Simulation summary

Calculations on Cs2Ni2Ge2O7 in P-31m, trigonal with PBE+U yield an atomic volume of 13.9 A^3/atom.

Calculations on HfZr2TiO8 in P-42m, tetragonal with DFT-PBEsol yield an atomic volume of 10.7 A^3/atom.

Calculations on TiNbCrN3 in P3m1, trigonal with SevenNet-0 (machine-learned potential) yield an atomic volume of 9.9 A^3/atom.

With PET-OMat-S (machine-learned potential), we obtain for TaW5N6 in P-6m2, hexagonal an atomic volume of 10.5 A^3/atom.

With SevenNet-l3i5 (machine-learned potential), we obtain for CaIrO3 in Cmcm an atomic volume of 11.7 A^3/atom. When CaIrO3 (Cmcm) is measured, the volume is 11.34 Å³/atom (298 K, diffraction).

With DFT-PBEsol, we obtain for hexagonal diamond elemental silicon in P63/mmc, hexagonal (+1.2% uniaxial deformation along [1-100]) an atomic volume of 20.2 A^3/atom. Experimentally, unstrained Si (Fd-3m) has a volume of 20.02 Å³/atom (300 K, diffraction).

Calculations on AlB3N4 in C2/m with r2SCAN+D3(BJ) yield an atomic volume of 9.8 A^3/atom.

With MACE-MPA-0 (machine-learned potential), we obtain for GaBAsSb in R3m an atomic volume of 20.3 A^3/atom.

Calculations on BiVAs2Cl2 in P-6m2, hexagonal with PBE+D3(BJ) yield an atomic volume of 21.1 A^3/atom.

Calculations on AuCuSn2 in R-3 with DFT (LDA) yield an atomic volume of 19.9 A^3/atom.

Calculations on Ca3Al2N4 in C2/c (-1% uniaxial strain along [001]) with DFT-PBE yield an atomic volume of 13.5 A^3/atom. Experiment gives unstrained Ca3Al2N4 (C2/c) a volume of 13.42 Å³/atom (293 K, diffraction).

Calculations on Hg2Cd3S4Se in R3m, rhombohedral with WC yield an atomic volume of 26.2 A^3/atom.